Computed values

[PBEsol] CaF8Zn3 (Pm-3m) (remark: doubtful: the cell and its end members may not have kept one structure): enthalpy of mixing ΔH_mix from the Fm-3m end members CaF2 and ZnF2 = 30.27 meV/atom
[MACE-MPA-0 (machine-learned potential)] HfSi2Ta (R-3m): lowest optical phonon frequency at Γ (imaginary shown as negative) = 98.40 cm^-1
[PET-OMat-S (machine-learned potential)] ordered ScAuSn0.5Ge0.5 (P-4m2): formation enthalpy = -0.73 eV atom⁻¹
[r²SCAN] C3HfNbW2 (R3m), neutral Va_{W} (6-fold site), supercell of 28 atoms: average displacement of first-nearest-neighbor atoms away from the defect site = 0.044 Å, largest displacement magnitude among host-lattice atoms = 0.120 Å
[PBE+D3(BJ)] AlIn2Sb3 (I-4m2), (100)-oriented surface, d_slab = 9.1 Å (remark: doubtful: it includes the strain energy of another functional's geometry): surface energy per unit area = 0.62 J/m^2
[PBEsol] zirconium disulfide (P-3m1), isolated sheet, 3L: calculated minimum direct band gap = 1.561 eV
[SevenNet-0 (machine-learned potential)] cobalt titanate (R-3): V/N = 10.6 Å³ per atom; vs measured: volume = 10.31 Å³/atom (diffraction)
[LDA] SnGeSeTe (R3m) (remark: without LO-TO splitting): top zone-centre optical mode = 173 cm^-1
[LDA] AlB2N3 (Cm), (010)-oriented surface, d_slab = 6.6 Å: E_vac − E_CBM = 2.94 eV
[PBE] TiNbO4 (Cmmm) (remark: doubtful): electronic density of states near the Fermi level (within about 0.4 eV) = 0.479 states/eV per atom, spin polarisation of the electronic states near the Fermi level = 23.92 %
[SevenNet-l3i5 (machine-learned potential)] Mg2O3Zn (C2/m): formation enthalpy = -2.24 eV atom⁻¹
[PBE] PbS (P63mc): V/N = 28.2 Å³ per atom; vs measured: PbS (Fm-3m): volume = 26.15 Å³/atom (diffraction)
[PBEsol] C3HfNbTa (P3m1): incompressibility = 304 GPa
[r²SCAN] CGeSi6 (P3m1), In substituting for Ge, 1 in 4: electronic density of states near the Fermi level (within about 0.4 eV) = 0.126 states/eV per atom
[LDA] BGa2P3 (Cc), S_{P} (site 2 of 3), 1-in-18 replacement (remark: doubtful): substitution energy = 0.35 eV
[MACE-MPA-0+D3(BJ) (machine-learned potential)] Zn2SnGeO6 (R3): V/N = 10.6 Å³ per atom
[PBE+D3] ordered AlP0.5As0.5 (R3m), neutral Li_{i}, 28-atom simulation cell, with respect to the elemental phases (remark: doubtful: it includes the strain energy of another functional's geometry): defect formation enthalpy ΔHf = 0.32 eV
[PBE+D3(BJ)] HfS2Se2Sn (P2/m), isolated sheet, 2L: cleavage energy Ecl = 0.37 J/m^2
[LDA] ordered Ge0.25Si0.75 (P3m1), (11-20)-oriented surface, hydrogen-terminated film, 7.7 Å thick: z_max − z_min of the non-H nuclei in the slab = 5.800 Å, minimum interatomic distance excluding H atoms = 2.332 Å
[LDA] OsSbSe (P2_1/c), (100)-oriented surface, d_slab = 11.7 Å: ionization potential (IP) = 4.94 eV
[PBE] CN2Ta3 (Ama2), (010)-oriented surface, d_slab = 13.5 Å (remark: doubtful: it includes the strain energy of another functional's geometry): surface energy per unit area = 3.51 J/m^2
[PBEsol] AlAsPTl (P3m1): V/N = 24.8 Å³ per atom
[PBE+D3(BJ)] CsKS (F-43m), (110) surface, 13.7 Å film: ionization potential (IP) = 3.22 eV
[LDA (VWN)] silicon ditelluride (P-3m1), isolated sheet, 3L: calculated E_gap = 0.00 eV